First-principles data

With SevenNet-0 (machine-learned potential), we obtain for ZnCu2MgO4 (P3m1, trigonal) a lowest optical phonon at the zone centre (negative if imaginary) of 48.51 cm⁻¹.
Calculations on AlGaPSb (Pmm2, orthorhombic) (biaxial ε∥ = -1%, (010) plane) with DFT (PBEsol) (remark: without LO-TO splitting) yield a highest zone-center phonon frequency of 400 cm-1.
Calculations on HfZrMo2N4 (Pmm2) (-1% biaxial strain in the (001) plane) with r2SCAN meta-GGA yield a volume of 10.7 Å³/atom.
With r2SCAN meta-GGA, we obtain for Pt2Ni (Fm-3m, cubic) (remark: doubtful) a lowest optical phonon at the zone centre (negative if imaginary) of 143.4 cm⁻¹.
Calculations on ZrGeO4 (zirconium germanate) (Cmmm, orthorhombic) (at a pressure of 6 GPa) with PET-OMat-S (machine-learned potential) yield a volume of 11.1 Å³/atom. Experimentally, ZrGeO4 (I41/a) at ambient pressure has a volume of 10.41 Å³/atom (diffraction).
With rVV10, we obtain for VAsCl (Amm2) (-4.5% biaxial strain in the (100) plane) (remark: doubtful) a largest spin moment on one atom of 0.223 μB.
With DFT (PBE), we obtain for Nb2Hf3C5 (I4/mmm, tetragonal) a formation energy of -0.86 eV/atom.
With DFT-LDA, we obtain for stannite SnHgCu2Se4 (I-42m, tetragonal) a volume of 23.5 Å³/atom. Experiment gives it a volume of 24.25 Å³/atom (diffraction).
Calculations on Sn2CoAu (P3m1, trigonal) (biaxial ε∥ = +0.5%, (0001) plane) with DFT (PBEsol) yield an energy relative to the unstrained cell of 0.309 meV/atom and a mean in-plane stress, positive in tension of 0.680 GPa.
Calculations on Cs2LiGaCl6 (R-3m) with MACE-MPA-0 (machine-learned potential) yield a lowest optical phonon at the zone centre (negative if imaginary) of 21.54 cm⁻¹.
With DFT (PBE), we obtain for Zn3Mg2O5 (Imm2, orthorhombic) (remark: doubtful: it includes the strain energy of another functional's geometry) a formation energy of -2.03 eV/atom.
Calculations on WTaS2Se2 (P3m1, trigonal) (biaxial ε∥ = -4.5%, (0001) plane) with rSCAN yield a density of states within about 0.2 eV of the Fermi level of 0.469 states/eV per atom.
With WC, we obtain for Cr3Si-type PtV3 (+3% uniaxial deformation along [001]) a density of states within about 0.2 eV of the Fermi level of 1.389 states/eV per atom.
Calculations on Mg2K2PSb (P3m1, trigonal) with DFT (PBE) yield an elastic constant C44 of 2.24 GPa and a Poisson's ratio (Hill average) of 0.329.
With r2SCAN meta-GGA, we obtain for MoZrN2 (P-3m1, trigonal) (remark: doubtful: it includes the strain energy of another functional's geometry) a formation energy of -0.97 eV/atom.
With HSE06 hybrid DFT, we obtain for BiRuO3 (P4mm) a calculated band gap of 0.00 eV.
With PET-OMat-S (machine-learned potential), we obtain for AlAs (aluminum arsenide) (biaxial ε∥ = -1%, (001) plane) a lowest optical phonon at the zone centre (negative if imaginary) of 350.9 cm⁻¹.
Calculations on Pb2InNbO6 (lead indium niobate) (Amm2, orthorhombic) (biaxial ε∥ = +1%, (100) plane) with revPBE yield a calculated band gap of 2.67 eV.
Calculations on Bi6YNa (P4/mmm, tetragonal) (biaxial ε∥ = -1%, (001) plane) with DFT (PBEsol) (remark: doubtful) yield an energy relative to the unstrained cell of 0.527 meV/atom.
Calculations on LiAgB2Si2 (P-3m1) (at 4.5 GPa) with MACE-MPA-0 (machine-learned potential) yield a volume of 12.6 Å³/atom.
Calculations on NiAs-type molybdenum mononitride (P6_3/mmc, hexagonal) (biaxial ε∥ = +1.5%, (10-10) plane) with DFT (PBE) yield a density of states within about 0.2 eV of the Fermi level of 0.506 states/eV per atom, a mean Fermi velocity of 6.566 10⁵ m/s, an energy relative to the unstrained cell of 9.806 meV/atom and a mean in-plane stress, positive in tension of 10.43 GPa.
With DFT (PBEsol), we obtain for ReC2 (P63/mmc) a lowest optical phonon at the zone centre (negative if imaginary) of -65.23 cm⁻¹.
Calculations on In2Zn (I4/mcm, tetragonal) (+1.6% uniaxial deformation along [001]) with PET-MAD-S 1.6 (machine-learned potential) yield a volume of 21.9 Å³/atom.
Calculations on Pb8Se7Te (C2/m, monoclinic) with r2SCAN meta-GGA yield a density of 8.056 g/cm³, a mean distance to the nearest neighbour of 3.092 Å, a lattice constant a of 15.24 Å, a lattice constant b of 8.797 Å, a lattice constant c of 7.625 Å and a β of the conventional cell of 109.5 °.